[PET-OMAD-S (machine-learned potential)] SnSi3CGe3 (Pmm2, No. 25) (remark: without LO-TO splitting): highest optical phonon frequency at Γ = 631 cm-1
[PET-OMat-S (machine-learned potential)] PtCd4 (Ccce, No. 68) (remark: without LO-TO splitting): highest optical phonon frequency at Γ = 161 cm-1
[DFT (r2SCAN)] rock-salt BaO (remark: without LO-TO splitting): highest optical phonon frequency at Γ = 114 cm-1; vs measured: highest zone-centre phonon = 146 cm⁻¹ (infrared TO mode)
[DFT (r2SCAN)] RbZn4As3 (P4/mmm, No. 123), (001) in-plane biaxial strain of +1.5% (remark: without LO-TO splitting): highest optical phonon frequency at Γ = 224 cm-1
[MACE-MPA-0 (machine-learned potential)] TiSnS4, isolated sheet, in-plane εxx = εyy = -1.5% (remark: without LO-TO splitting): highest optical phonon frequency at Γ = 307 cm-1
[DFT (r2SCAN)] Pb3S2Se (P-3m1, No. 164) (remark: without LO-TO splitting): highest optical phonon frequency at Γ = 232 cm-1
[DFT-LDA] ceria (CeO2) (remark: without LO-TO splitting): highest optical phonon frequency at Γ = 446 cm-1; vs measured: highest zone-centre phonon = 465 cm⁻¹ (fluorite)
[PET-OMAD-S (machine-learned potential)] Pt3Bi2 (P-3m1, No. 164) (remark: without LO-TO splitting): highest optical phonon frequency at Γ = 154 cm-1